Simulation summary

r2SCANh predicts that CaTa2O6 (space group Pnma) has a V/N of 12.3 Å3/atom. As measured, it has a volume of 12.41 Å³/atom (diffraction).
r2SCAN+rVV10 predicts that monoclinic sulfate of potash (space group P2$_1$/m, #11) (treated as non-magnetic) has a V/N of 16.2 Å3/atom. In the lab, K2SO4 (Pnma) shows a volume of 15.36 Å³/atom (200 K, diffraction).
r²SCAN gives L12 Zn$_3$Ti a V/N of 14.6 Å3/atom. When it is measured, the volume is 15.20 Å³/atom (diffraction).
r2SCAN+rVV10 predicts that monoclinic Ga$_3$LaCaS$_7$ (space group P2$_1$, #4) has a V/N of 23.6 Å3/atom.
r²SCAN gives cubic Ta$_7$AlN$_8$ (space group Fm-3m, #225) a V/N of 10.4 Å3/atom.
r²SCAN gives tetragonal Mo$_2$SmKO$_8$ (space group I-4, #82) a V/N of 14.0 Å3/atom.
r2SCAN+rVV10 predicts that monoclinic Sc$_3$YS$_6$ (space group P2$_1$/m, #11) has a V/N of 20.1 Å3/atom.
r²SCAN predicts that monoclinic Hf$_5$ScN$_5$ (space group C2/m, #12) has a V/N of 12.6 Å3/atom.
r²SCAN gives tetragonal Mo$_3$Si$_4$ (space group I4/mmm, #139) a V/N of 13.7 Å3/atom.
r²SCAN predicts that orthorhombic Rh$_4$Mg$_3$B$_2$ (space group Cmmm, #65) has a V/N of 12.7 Å3/atom.
r2SCAN+rVV10 gives tetragonal Nb$_4$N$_5$ (space group I4/m, #87) a V/N of 11.2 Å3/atom. In the lab, it shows a volume of 11.28 Å³/atom (diffraction).
r²SCAN predicts that orthorhombic AlFeZr (space group Cmcm, #63) has a V/N of 16.2 Å3/atom.
r²SCAN predicts that tetragonal HgK$_2$SiTe$_4$ (space group I-42m, #121) has a V/N of 33.8 Å3/atom.
r²SCAN gives rhombohedral ordered Rb$_{0.25}$Na$_{0.75}$Ag$_2$ (space group R3m, #160) a V/N of 21.9 Å3/atom.
r²SCAN gives cubic PdSc$_2$ (space group Fd-3m, #227) a V/N of 20.1 Å3/atom.
vdW-DF-cx predicts that MoGe2 (space group Pnma) has a V/N of 15.6 Å3/atom. In experiments on it, the volume is 15.65 Å³/atom (diffraction).
HSE06 predicts that monoclinic MgLa$_2$GeO$_6$ (space group P2$_1$/c, #14) has a V/N of 11.7 Å3/atom.
r²SCAN gives tetragonal Ag$_3$RuSc$_2$ (space group P4/mmm, #123) a V/N of 17.8 Å3/atom.
r²SCAN predicts that trigonal Pa$_2$PrO$_6$ (space group P-3m1, #164) has a V/N of 13.9 Å3/atom.
PBE0 gives cubic dysprosium(III) oxide (space group Ia-3, #206) a V/N of 14.9 Å3/atom. Experimentally, Dy2O3 (Ia-3) has a volume of 15.01 Å³/atom (diffraction).
r²SCAN gives trigonal Bi$_2$CaO$_6$ (space group P-31m, #162) a V/N of 14.7 Å3/atom.
r²SCAN gives rhombohedral VLiF$_3$ (space group R3c, #161) a V/N of 10.8 Å3/atom.
HSE06+D3 gives trigonal Ca$_2$SBr$_2$ (space group P-3m1, #164) a V/N of 27.1 Å3/atom.
r2SCAN+rVV10 predicts that monoclinic CoNi$_2$Se$_4$ (space group Cm, #8) has a V/N of 16.5 Å3/atom.